formula & symmetry & case & functional & remark & result & measured \\
\hline
Ba & Im-3m & - & PW91+SOC & - & calculated VBM–CBM gap 0.00 eV & band gap 0 eV (bcc, a metal, no gap) \\
tetragonal Se3Te & P4/mmm & -0.8% uniaxial strain along [001] & r2SCAN+D3(BJ) & doubtful & near-Fermi-level density of states (DOS, window half-width ≈ 0.2 eV) 0.487 states/eV per atom & - \\
tetragonal LuPrSn6 & P4/mmm & +0.8% biaxial strain in the (001) plane & PBE & - & calculated VBM–CBM gap 0.00 eV & - \\
NbSe2 & - & 2D slab, +1% uniaxial strain along a shortest lattice vector & WC & - & near-Fermi-level density of states (DOS, window half-width ≈ 0.2 eV) 0.698 states/eV per atom & - \\
W3MoSe8 & Imm2 & +0.5% biaxial strain in the (001) plane & CHGNet 0.3.0+D3(BJ) (machine-learned potential) & - & elastic strain energy 0.295 meV/atom; average of the two in-plane principal stresses (tension taken as positive) 0.504 GPa & - \\
monoclinic Al2NiPt & P21 & -1.6% biaxial strain in the (010) plane & PBEsol & - & near-Fermi-level density of states (DOS, window half-width ≈ 0.2 eV) 0.218 states/eV per atom; elastic strain energy 7.167 meV/atom; average of the two in-plane principal stresses (tension taken as positive) -5.451 GPa & - \\
monoclinic Ag2CoCu & P2/m & +1.6% biaxial strain in the (010) plane & PBEsol & doubtful & average of the two in-plane principal stresses (tension taken as positive) 3.796 GPa & - \\
orthorhombic AlGaNSb & Pmm2 & - & PBE & doubtful & near-Fermi-level density of states (DOS, window half-width ≈ 0.2 eV) 0.315 states/eV per atom & - \\
tetragonal Ba2La2MnO6 & I4/mmm & -0.5% uniaxial strain along [110] & PBEsol & doubtful & near-Fermi-level density of states (DOS, window half-width ≈ 0.4 eV) 0.201 states/eV per atom; degree of spin polarisation around EF -35.49 % & - \\
trigonal Al2S3 & P-3m1 & - & LDA & - & C33 42.51 GPa; C44 7.26 GPa; Poisson's ratio (Voigt–Reuss–Hill average) 0.271 & - \\
cubic CoSiV & F-43m & - & PBE & - & volume 13.3 Å3/atom & CoSiV (Pnma): volume 12.23 Å³/atom (293 K, diffraction) \\
GaAl2PAs2 & Imm2 & - & TPSS & doubtful & CBM effective mass 0.33 mₑ & - \\